Calculated properties

In the lab, unstrained BAs (zincblende, F-43m) shows a density of 5.22 g/cm³ (300 K). r2SCAN+rVV10 predicts that BAs [P63/mmc] (+1% biaxial strain in the (0001) plane) has a length of lattice vector a of 3.401 Å, a c-axis lattice parameter of 7.516 Å, a calculated density of 3.780 g/cm³, a mean nearest-neighbor separation of 1.964 Å, a shortest B–neighbor distance in the first coordination shell of 1.964 Å and a first-shell B bond distance (max.) of 1.964 Å.
r2SCAN predicts that trigonal ordered MoReS3.5Se0.5 [P3m1] has a near-Fermi-level density of states (DOS, window half-width ≈ 0.4 eV) of 0.388 states/eV per atom.
r2SCANh gives trigonal YScInN3 [P3m1] a theoretical direct gap E_g,dir of 3.152 eV.
In experiments on unstrained GdScO3 (Pnma), the volume is 12.47 Å³/atom (diffraction). PBE predicts that orthorhombic GdScO3 [Pnma] (-1.5% equibiaxial strain in (001)) has a cell volume per atom of 12.6 Å3/atom.
HSE06@PBE gives trigonal GeSi5C6 [P3m1] (-1.5% equibiaxial strain in (0001)) a theoretical VBM–CBM gap of 2.58 eV.
MACE-MPA-0 (machine-learned potential) gives rhombohedral ScTiO3 [R3m] a cell volume per atom of 12.6 Å3/atom.
LDA gives HfZrN2 [P-3m1] (+1.5% uniaxial strain along [11-20]) a near-Fermi-level density of states (DOS, window half-width ≈ 0.2 eV) of 0.270 states/eV per atom, an E_strain of 3.633 meV/atom and a uniaxial stress (tension positive) of 7.028 GPa.
LDA gives monoclinic In4Ga2P3As3 [Cm] a cell volume per atom of 24.4 Å3/atom.
r2SCAN predicts that rhombohedral PbCd3S4 [R3m] has a formation energy per atom of -0.69 eV per atom.
PBEsol gives cristobalite-type BAsO4 [I-4] an elastic stiffness constant C33 of 105.5 GPa, an elastic stiffness constant C44 of 48.16 GPa, a polycrystalline Poisson's ratio ν (Hill average) of 0.190, a longitudinal wave speed c_L in a polycrystal of 5.454 km s⁻¹, a S-wave velocity of the polycrystalline material of 3.376 km s⁻¹ and a Θ_D (elastic) of 489.5 K.
PBEsol gives rhombohedral TiNb6N7 [R-3m] a calculated density of 8.079 g/cm³, a mean nearest-neighbor separation of 2.171 Å, a length of lattice vector a of 3.064 Å, a c-axis lattice parameter of 53.33 Å and an average Ti-site bond length (6 nearest neighbors) of 2.124 Å.
PET-OMat-S (machine-learned potential) predicts that tetragonal Pb2CuWO6 [I4/m] has a cell volume per atom of 13.3 Å3/atom.
PBE+U gives calcite-type VBO3 [R-3c] a maximum site-projected spin moment of 1.930 μB.
When NiTe2 (P-3m1) is measured, the volume is 22.94 Å³/atom (diffraction). PBE+D3(BJ) predicts that melonite (NiTe2) has a cell volume per atom of 21.7 Å3/atom.
r2SCAN predicts that monoclinic FeB2O4 [C2/c] has a maximum site-projected spin moment of 3.690 μB.
PBE predicts that LaYTa2O8 [C2] has a hole eff. mass (directional harmonic avg.) of 2.012 m_0.